Calculated properties

Compound  Space group  Case  Functional  Result  experiment
AsBaRb  P6̄2m  on the lattice of KBaAs  DFT-r2SCAN  elastic tensor component C33 54.97 GPa; elastic tensor component C44 11.61 GPa; VRH Poisson's ratio 0.350; longitudinal wave velocity of the polycrystalline aggregate 3.159 km s⁻¹; transverse wave speed cT in a polycrystalline solid 1.516 km s⁻¹; θD^el 155.2 K  -
Co₂CuNi  I4̄m2  -  DFT-PBEsol  elastic tensor component C33 291.4 GPa; elastic tensor component C44 140.8 GPa; VRH Poisson's ratio 0.313; longitudinal wave velocity of the polycrystalline aggregate 6.024 km s⁻¹; transverse wave speed cT in a polycrystalline solid 3.144 km s⁻¹; θD^el 476.4 K  -
GaHf₆NSc  P3m1  -  DFT-r2SCAN  elastic tensor component C33 212.5 GPa; elastic tensor component C44 64.04 GPa; VRH Poisson's ratio 0.286; longitudinal wave velocity of the polycrystalline aggregate 4.124 km s⁻¹; transverse wave speed cT in a polycrystalline solid 2.258 km s⁻¹; θD^el 278.9 K  -
BiKSr  P4/nmm  -  DFT-PBEsol  elastic tensor component C33 26.24 GPa; elastic tensor component C44 3.39 GPa; median optical excitation energy 2.852 eV; VRH Poisson's ratio 0.322; longitudinal wave velocity of the polycrystalline aggregate 2.341 km s⁻¹; transverse wave speed cT in a polycrystalline solid 1.200 km s⁻¹  -
Mg₂Pt₉Ru  P4/mmm  -  DFT-HSE06  elastic tensor component C33 326.8 GPa; elastic tensor component C44 104.0 GPa; VRH Poisson's ratio 0.325; longitudinal wave velocity of the polycrystalline aggregate 4.476 km s⁻¹; transverse wave speed cT in a polycrystalline solid 2.277 km s⁻¹; θD^el 308.6 K  -
Au₂MoNb₂  I4/mmm  -  DFT-PBEsol  elastic tensor component C33 301.3 GPa; elastic tensor component C44 71.50 GPa; VRH Poisson's ratio 0.346; longitudinal wave velocity of the polycrystalline aggregate 4.828 km s⁻¹; transverse wave speed cT in a polycrystalline solid 2.342 km s⁻¹; θD^el 306.2 K  -
Sr2ZrNi3Sb4  P-4m2  -  DFT-r2SCAN  elastic tensor component C33 126.2 GPa; elastic tensor component C44 3.54 GPa; VRH Poisson's ratio 0.414; longitudinal wave velocity of the polycrystalline aggregate 3.776 km s⁻¹; transverse wave speed cT in a polycrystalline solid 1.449 km s⁻¹; θD^el 173.3 K  -
Li₂MgSiTe₄  I4̄2m  -  DFT-PBEsol  elastic tensor component C33 33.50 GPa; elastic tensor component C44 9.99 GPa; median optical excitation energy 4.660 eV; VRH Poisson's ratio 0.348; longitudinal wave velocity of the polycrystalline aggregate 3.222 km s⁻¹; transverse wave speed cT in a polycrystalline solid 1.554 km s⁻¹  -
AsBrPo  P3m1  -  vdW-DF-cx  elastic tensor component C33 60.49 GPa; elastic tensor component C44 30.91 GPa; VRH Poisson's ratio 0.277  -
NbGeO4  I-4  -  DFT-r2SCAN  elastic tensor component C33 37.56 GPa; elastic tensor component C44 4.86 GPa; VRH Poisson's ratio 0.317; longitudinal wave velocity of the polycrystalline aggregate 2.554 km s⁻¹; transverse wave speed cT in a polycrystalline solid 1.322 km s⁻¹; θD^el 158.2 K  -
RaPtCl6  R-3m  -  DFT-PBEsol  elastic tensor component C33 71.51 GPa; elastic tensor component C44 14.84 GPa; VRH Poisson's ratio 0.306; longitudinal wave velocity of the polycrystalline aggregate 2.748 km s⁻¹; transverse wave speed cT in a polycrystalline solid 1.452 km s⁻¹; θD^el 163.8 K  -
Ca₂O₄Sn  I4/mmm  at 16 GPa  vdW-DF3-opt2  elastic tensor component C33 361.3 GPa; elastic tensor component C44 65.54 GPa; VRH Poisson's ratio 0.312; longitudinal wave velocity of the polycrystalline aggregate 7.871 km s⁻¹; transverse wave speed cT in a polycrystalline solid 4.115 km s⁻¹; θD^el 590.2 K  -
Pt₂Se₃Te₃Zr  P3m1  -  r2SCAN+D3(BJ)  elastic tensor component C33 34.91 GPa; elastic tensor component C44 24.11 GPa; VRH Poisson's ratio 0.227  -
CsO₄OsRb  I4̄  -  DFT-r2SCAN  elastic tensor component C33 18.24 GPa; elastic tensor component C44 1.29 GPa; VRH Poisson's ratio 0.416; longitudinal wave velocity of the polycrystalline aggregate 2.153 km s⁻¹; transverse wave speed cT in a polycrystalline solid 0.815 km s⁻¹; θD^el 91.92 K  -
Nb₄Ni₃  P6/mmm  -  DFT-PBEsol  elastic tensor component C33 420.4 GPa; elastic tensor component C44 85.06 GPa; VRH Poisson's ratio 0.279; longitudinal wave velocity of the polycrystalline aggregate 6.303 km s⁻¹; transverse wave speed cT in a polycrystalline solid 3.490 km s⁻¹; θD^el 476.5 K  -
N₅Sc₄Y  I4/m  -  DFT-r2SCAN  elastic tensor component C33 386.9 GPa; elastic tensor component C44 161.2 GPa; VRH Poisson's ratio 0.193; longitudinal wave velocity of the polycrystalline aggregate 9.342 km s⁻¹; transverse wave speed cT in a polycrystalline solid 5.761 km s⁻¹; θD^el 823.3 K  -
CdO₂S₁₂Sn₄Sr₄Zn  P4̄  -  DFT-PBEsol  elastic tensor component C33 77.79 GPa; elastic tensor component C44 16.78 GPa; VRH Poisson's ratio 0.305; longitudinal wave velocity of the polycrystalline aggregate 4.156 km s⁻¹; transverse wave speed cT in a polycrystalline solid 2.202 km s⁻¹; θD^el 251.4 K  -
F₆MgSn  P312  -  DFT-PBEsol  elastic tensor component C33 109.5 GPa; elastic tensor component C44 49.89 GPa; VRH Poisson's ratio 0.222; longitudinal wave velocity of the polycrystalline aggregate 4.681 km s⁻¹; transverse wave speed cT in a polycrystalline solid 2.797 km s⁻¹; θD^el 395.9 K  -
FeGa₃Rh₂  P4/mmm  -  DFT-PBEsol  elastic tensor component C33 326.8 GPa; elastic tensor component C44 102.5 GPa; VRH Poisson's ratio 0.303; longitudinal wave velocity of the polycrystalline aggregate 5.767 km s⁻¹; transverse wave speed cT in a polycrystalline solid 3.068 km s⁻¹; θD^el 436.8 K  -
AgAuBi₂Sr₂  P4̄m2  -  DFT-HSE06  elastic tensor component C33 74.11 GPa; elastic tensor component C44 16.07 GPa; VRH Poisson's ratio 0.315; longitudinal wave velocity of the polycrystalline aggregate 2.906 km s⁻¹; transverse wave speed cT in a polycrystalline solid 1.510 km s⁻¹; θD^el 161.0 K  -
Al₃MoRu₂  P4/mmm  on the lattice of Ti3MoRu2  GAM  elastic tensor component C33 217.7 GPa; elastic tensor component C44 122.1 GPa; VRH Poisson's ratio 0.255; longitudinal wave velocity of the polycrystalline aggregate 6.004 km s⁻¹; transverse wave speed cT in a polycrystalline solid 3.445 km s⁻¹; θD^el 461.9 K  -
Cu₂Mg₄Pd  R3̄m  -  DFT-r2SCAN  elastic tensor component C33 100.7 GPa; elastic tensor component C44 34.31 GPa; VRH Poisson's ratio 0.294; longitudinal wave velocity of the polycrystalline aggregate 4.874 km s⁻¹; transverse wave speed cT in a polycrystalline solid 2.632 km s⁻¹; θD^el 338.8 K  -
C₂CoLu  P4/nmm  -  DFT-PBEsol  elastic tensor component C33 420.6 GPa; elastic tensor component C44 82.88 GPa; VRH Poisson's ratio 0.272; longitudinal wave velocity of the polycrystalline aggregate 5.947 km s⁻¹; transverse wave speed cT in a polycrystalline solid 3.329 km s⁻¹; θD^el 504.4 K  C2CoLu (orthorhombic CeNiC2-type, Amm2): Debye temperature = 444 K (calorimetric, low temperature specific heat)
CaZnGa3  I-4m2  -  DFT-HSE06  elastic tensor component C33 139.7 GPa; elastic tensor component C44 45.03 GPa; VRH Poisson's ratio 0.212; longitudinal wave velocity of the polycrystalline aggregate 4.651 km s⁻¹; transverse wave speed cT in a polycrystalline solid 2.810 km s⁻¹; θD^el 343.3 K  -